Computed values

CsCl-type CuZr, +3% equibiaxial strain in (111) by DFT (LDA) → average volume per atom 16.8 Å3/atom
alpha-RhBi<sub>2</sub>, +3% equibiaxial strain in (001) by SevenNet-0 (machine-learned potential) → average volume per atom 25.8 Å3/atom [experimental value: unstrained RhBi2 (P21/c): volume 24.14 Å³/atom (diffraction)]
ordered Hf<sub>0.8</sub>Zr<sub>0.2</sub>N (I4/mmm) by vdW-DF → average volume per atom 12.2 Å3/atom
ordered Sc<sub>0.6</sub>Al<sub>0.4</sub>N (I4/mmm) by DFT-PBEsol → average volume per atom 10.2 Å3/atom
ordered Ta<sub>0.5</sub>Nb<sub>0.5</sub>Co<sub>3</sub> (P-6m2) by DFT (r2SCAN) → average volume per atom 11.7 Å3/atom
Mo<sub>4</sub>Cr<sub>4</sub>CN<sub>7</sub> (P3m1), -2% equibiaxial strain in (0001) by MACE-MPA-0 (machine-learned potential) → average volume per atom 9.0 Å3/atom
ordered In<sub>0.375</sub>Al<sub>0.625</sub>As (P3m1) by PET-MAD-S 1.6 (machine-learned potential) → average volume per atom 24.9 Å3/atom
ZnGeN2 (R3m), at 12 GPa by PET-OMat-S (machine-learned potential) → average volume per atom 11.1 Å3/atom [experimental value: ZnGeN2 (Pna21) at ambient pressure: volume 11.40 Å³/atom (diffraction)]